HISS gives a (001)-oriented surface of ZrPdSb (zirconium palladium antimonide) in Pnma (11.9 Å slab) a DOS near EF (about ±0.2 eV) of 0.509 states/eV per atom. SOGGA predicts that antimony replacing tellurium (site 3 of 3) in Pb2SeTe in Pm (1/6 substitution) has a calculated energy separation between the highest filled and lowest empty states of 0.000 eV. GGA-PBEsol gives CuCrO4 in Cmcm an atomic volume of 11.5 Å³/atom. mTASK gives a (001) film of InVO4 (about 7 Å thick) a valence band maximum below the vacuum level of 6.37 eV. GGA-PBEsol predicts that ScNi2Ge3 (scandium nickel germanide) in I4/mmm has a DOS near EF (about ±0.4 eV) of 0.513 states/eV per atom, a VRH shear modulus G of 53.09 GPa, a VRH Young's modulus of 139.7 GPa, a C11 of 204.0 GPa, a C12 of 45.45 GPa and a C13 of 111.0 GPa. r²SCAN predicts that the Cs2MoOF5 (100) surface in I4mm (12.9 Å slab) has a largest local magnetic moment (spin contribution) of 0.534 μ_B. r²SCAN predicts that aluminum replacing zinc in Cu9Zn2Ge (copper zinc germanide) in P4/mmm (1/8 substitution) has an a-axis length of 3.667 Å, a unit cell dimension c of 10.77 Å, a ⟨dNN⟩ (dopant site, 12-fold coordination) of 2.572 Å and a relative change in volume per atom of 0.132 %. GGA-PBEsol predicts that Nb substituting for Cd in CdSe in Fm-3m (1 in 16) has a DOS near EF (about ±0.4 eV) of 0.281 states/eV per atom. DFT-LDA predicts that La substituting for Sc (site 1 of 2) in Sc4InSnC2 in P-6m2 (1 in 16) has a DOS near EF (about ±0.4 eV) of 0.540 states/eV per atom. HSE predicts that tungsten replacing vanadium (next to 4 Pt and 10 V) in V7Pt intermetallic in I4/mmm (1/28 substitution) has a substitutional energy of 0.18 eV. GGA-PBEsol predicts that W4B3 (tungsten boride) in C2/m has an elastic-constant Debye temperature TD of 466.1 K. PBEsol+DMFT predicts that a thin film exposing the (110) face of Ta8Zn intermetallic (ca. 14 Å thick, outermost tantalum exchanged for niobium) has a maximum dynamically screened moment of a d shell in the paramagnetic state of 0.176 μ_B, a maximum short-time (τ = 0) d-shell moment of 1.805 μ_B and a quasiparticle mass enhancement of 1.059. GGA-PBEsol predicts that a (11-20)-oriented surface of CrTi2ZrN4 (chromium titanium zirconium nitride) in R3m (4.6 Å slab) has a magnetic moment of 0.06 μB/atom. r²SCAN gives WRu6Al5 intermetallic in Cmmm an a-axis length of 4.256 Å, a b-axis length of 12.71 Å and a unit cell dimension c of 6.004 Å. DFT-LDA gives a neutral H interstitial in ScZr4 in C2/m (30-atom cell) a DOS near EF (about ±0.4 eV) of 1.443 states/eV per atom. HSE predicts that Sr3AsSb in Pmmn has a calculated largest gap near EF of 1.445 eV and a calculated energy separation between the highest filled and lowest empty states of 1.445 eV. GGA-PBEsol predicts that chromium replacing aluminum in AlB2 (aluminum boride) in P6/mmm (12.5% Cr doping) has a DOS near EF (about ±0.4 eV) of 0.193 states/eV per atom and a degree of spin polarisation around EF of -2.94 %. r²SCAN+rVV10 gives iron replacing tin in IrSn intermetallic in P-3m1 (1/18 substitution) (remark: doubtful) a substitutional energy of 1.99 eV. HSE predicts that the (110) surface of La2ScAg in P4mm (10.0 Å film) has a work function φ of 2.89 eV. GGA-PBEsol gives bismuth replacing hafnium in HfZr4N4 (hafnium zirconium nitride) in I4/m (1/4 substitution) a substitutional energy of 4.68 eV. HISS+SOC gives the (110) surface of Ga3PAs2 in C2221 (10.6 Å film) a valence band maximum below the vacuum level of 5.50 eV. HSE gives stannite Cu2HgGeTe4 a calculated energy band gap of 0.35 eV. GGA-PBEsol predicts that Mg2Y3ScPd6 intermetallic in I4mm has a K0 of 103 GPa. HSE predicts that the (010) surface of Rb2SnZn2Te4 in C2/m (6.7 Å film) has a calculated Eg^dir of 1.767 eV. r²SCAN gives neutral copper at an interstitial site in Sc2FeS4 (scandium iron sulfide) in I4_1/amd (28-atom supercell, referenced to the pure elements) (remark: doubtful: it includes the strain energy of another functional's geometry) an E_form of 0.38 eV. rev-vdW-DF2 predicts that the neutral indium self-interstitial in In5GaSe3S3 in P1 (36-atom supercell, referenced to the pure elements) (remark: doubtful: it includes the strain energy of another functional's geometry) has an E_form of 1.45 eV. GGA-PBEsol gives a neutral gallium vacancy defect in Fe7Ga intermetallic in I4/mmm (supercell size: 32 atoms, chemical potential limit: Ga-rich) an E_form of 2.92 eV. r²SCAN predicts that cubic In2Ge2O7 has an atomic volume of 10.5 Å³/atom. Experiment gives In2Ge2O7 (C2/m) a volume of 12.73 Å³/atom (300 K, diffraction). HSE12s gives the (11-20) surface of KPF6 in R-3 (11.0 Å film) a calculated Eg^dir of 10.45 eV. r²SCAN gives MgPd5Ag4 intermetallic in P4/mmm an atomic volume of 16.0 Å³/atom. GGA-PBEsol predicts that a thin film exposing the (110) face of MgNbCo2 intermetallic (ca. 11 Å thick, outermost magnesium exchanged for gallium) has a calculated energy band gap of 0.00 eV. vdW-DF2 gives a neutral copper-on-ruthenium antisite defect in RuNi6Cu intermetallic in P4/mmm (32-atom supercell) a DOS near EF (about ±0.4 eV) of 1.493 states/eV per atom, a degree of spin polarisation around EF of -13.39 % and a largest local magnetic moment (spin contribution) of 0.391 μ_B.